| Crystal | Symmetry | Case | Functional | Volume [Å³/atom] | experiment |
|---|---|---|---|---|---|
| fluorite-type LaH2 | Fm-3m | +2% biaxial strain in the (001) plane | DFT (PBEsol) | 14.8 | unstrained LaH2 (Fm-3m): volume 15.00 Å³/atom (diffraction) |
| Pd2AuCuSn | P3m1 | - | PET-MAD-S 1.6 (machine-learned potential) | 18.0 | - |
| HfWN | P3m1, #156 | - | DFT (PBE) | 13.8 | - |
| Al | Fm-3m | at 5 GPa | EAM (force field) | 15.6 | Al (Fm-3m) at ambient pressure: volume 16.60 Å³/atom (diffraction) |
| AgNO₃ | R3̄c, #167 | - | DFT-LDA | 11.8 | AgNO3 (Pbca): volume 12.97 Å³/atom (diffraction) |
| rock-salt TiC | Fm-3m | at 9 GPa | GFN1-xTB (tight binding) | 9.5 | TiC (Fm-3m) at ambient pressure: volume 10.13 Å³/atom (diffraction) |
| TiMoN | R3m, #160 | - | DFT-LDA | 11.7 | - |
| TiAl | P3̄m1, #164 | 4:4 superlattice | r2SCAN meta-GGA | 16.7 | - |
| HfCu₂In | Fm3̄m, #225 | - | DFT-LDA | 15.2 | - |
| TaSiC₂ | P6̄m2, #187 | - | r²SCAN+SOC | 11.8 | - |
| Ti₃Ru₂Al | P4/mmm, #123 | - | DFT (PBEsol) | 14.6 | - |
| WMoRhAl5 | P4/mmm | - | PET-OMat-S (machine-learned potential) | 15.1 | - |
| CdMg2N2 | P-3m1 | - | CHGNet 0.3.0+D3(BJ) (machine-learned potential) | 12.5 | - |
| CsKH₂F₄ | I422, #97 | - | PET-MAD-S 1.6 (machine-learned potential) | 16.2 | - |
| CdPbSe₂ | P4̄m2, #115 | - | DFT (PBEsol) | 33.0 | - |
| rock-salt KF | - | under biaxial strain of +1.5% in the (001) plane | PW91 | 20.2 | unstrained KF (Fm-3m): volume 19.11 Å³/atom (diffraction) |
| AlB2-type NbB₂ | - | - | rev-vdW-DF2 | 9.3 | - |
| half-Heusler LiCdAs | F4̄3m, #216 | - | PBEsol+D3 | 19.8 | - |
| cubic Laves phase YIr₂ | - | - | r2SCAN meta-GGA | 17.9 | volume 17.75 Å³/atom (diffraction) |
| LaRh2B2C | I4/mmm | - | DFT (PBE) | 13.2 | - |
| Ca₂N | R3̄m, #166 | - | DFT (PBEsol) | 23.2 | volume 24.02 Å³/atom (298 K, diffraction) |
| fcc Cu | - | - | RPBE | 12.4 | volume 11.81 Å³/atom (diffraction) |
| InAuPtSn | P3m1 | - | DFT (PBEsol) | 21.0 | - |
| Nb₂Zr₂CN | P4mm, #99 | - | r2SCAN meta-GGA | 15.2 | - |
| RhCuAl₂ | P4/mmm, #123 | - | DFT (PBEsol) | 13.0 | - |
| ordered Si₀.₅Sn₀.₅ | P6̄m2, #187 | under biaxial strain of -2.4% in the (0001) plane | GFN1-xTB (tight binding) | 26.6 | - |
| ScPt2In | Fm-3m | - | MS2 | 17.3 | - |
| zinc-blende CdTe | F-43m | +1.5% biaxial strain in the (001) plane | revPBE+D3(BJ) | 34.4 | unstrained CdTe (F-43m): volume 34.01 Å³/atom (diffraction) |
| diamond (C) | - | +0.8% strain applied along the [001] axis | DFT (PBE) | 5.7 | unstrained C (Fd-3m): volume 5.67 Å³/atom (313 K, diffraction) |
| YNi₂P₂ | I4/mmm, #139 | - | AM05 | 13.6 | - |
| Zr2CN | P4/mmm | 1 + 1 superlattice | PET-OMat-S (machine-learned potential) | 12.6 | - |
| HP3-SiS₂ | - | - | PBE+D3(BJ) | 21.0 | volume 21.34 Å³/atom (diffraction) |